First-principles data

A (11-20) film of PdNi (about 8 Å thick, with Fe for the outermost Pd) was studied in HSE03, where its net magnetization equals 1.15 Bohr magnetons per atom.

Within SCAN+rVV10, the (110) surface of V3S4 in C2/m (15.3 Å film) (remark: not the ground state; doubtful) is found to have a net magnetization of 0.43 Bohr magnetons per atom.

Gd2O3 in C2/m was studied in DFT (PBEsol), where its net magnetization equals 2.80 Bohr magnetons per atom.

BaRhBiO6 in P312 was studied in BEEF-vdW, where its net magnetization equals 0.22 Bohr magnetons per atom.

Within HSE06 hybrid DFT, NdCoSi3 in I4mm is found to have a net magnetization of 0.60 Bohr magnetons per atom.

Within r2SCAN+D3(BJ), Hf2VSnS8 in P2/m is found to have a net magnetization of 0.08 Bohr magnetons per atom.

Within DFT (PBEsol), a thin (10-10)-oriented layer of LiTl2TiCl6 (thickness: approx. 12 Å, indexing: ordered cell, substitution: F for outermost Cl) is found to have a net magnetization of 0.10 Bohr magnetons per atom.

Within v2-sregTM, Nb4CrN5 in I4/m is found to have a net magnetization of 0.26 Bohr magnetons per atom.

The (1 1 0) surface plane of Ti4Fe5Ga in P4/mmm (slab thickness = 8.2 Å) was studied in r2SCAN+rVV10 (remark: doubtful), where its net magnetization equals 0.54 Bohr magnetons per atom.

Within SOGGA, IrRhCo10Ni2 in Pm is found to have a net magnetization of 1.32 Bohr magnetons per atom.

NbMnRu2 in C2/m was studied in HSE06 hybrid DFT, where its net magnetization equals 1.02 Bohr magnetons per atom.

The (101) surface of Fe4CoAl in P4/mmm (10.7 Å film) was studied in r2SCAN+rVV10, where its net magnetization equals 2.08 Bohr magnetons per atom.

Within DFT (PBEsol), GdCrO4 in I4_1/amd is found to have a net magnetization of 1.33 Bohr magnetons per atom. In the lab, GdCrO4 (I41/amd) shows a saturation moment per atom of 1.312 μB (powder, 4 K, SQUID magnetometry at 9 T).

Within DFT (PBEsol), the (0 1 0) surface plane of TbIr2B2 in Fddd (slab thickness = 9.2 Å) is found to have a net magnetization of 1.17 Bohr magnetons per atom.

Within DFT (PBEsol), the (100) surface of YbCr2Si2 in I4/mmm (7.4 Å film) (remark: doubtful) is found to have a net magnetization of 0.27 Bohr magnetons per atom.

Within rVV10, a freestanding sheet of Hf3VS2Se6 in Cm (2L) is found to have a net magnetization of 0.09 Bohr magnetons per atom.

A thin (0001)-oriented layer of Co (ca. 15 Å thick, outermost cobalt exchanged for copper) was studied in DFT (PBEsol), where its net magnetization equals 1.53 Bohr magnetons per atom.

Within HSEsol, the (0001) surface plane of rhombohedral HoOF (slab thickness = 6.3 Å) is found to have a net magnetization of 1.33 Bohr magnetons per atom.

VHf2Se4S2 in C2/m was studied in r2SCAN+rVV10, where its net magnetization equals 0.12 Bohr magnetons per atom.

Within HLE16, BaSr2LaRuZnO8 in Amm2 is found to have a net magnetization of 0.21 Bohr magnetons per atom.

Within DFT (PBEsol), the (110) surface of Cs2TlRuF6 in Fm-3m (6.5 Å film) is found to have a net magnetization of 0.10 Bohr magnetons per atom.

VPtSe3Te in Pm was studied in r2SCAN meta-GGA, where its net magnetization equals 0.16 Bohr magnetons per atom.

TbHg in Pm-3m was studied in DFT (PBEsol), where its net magnetization equals 2.97 Bohr magnetons per atom.

A freestanding sheet of PtV2Te6 in C2/m (2L) was studied in rVV10, where its net magnetization equals 0.30 Bohr magnetons per atom.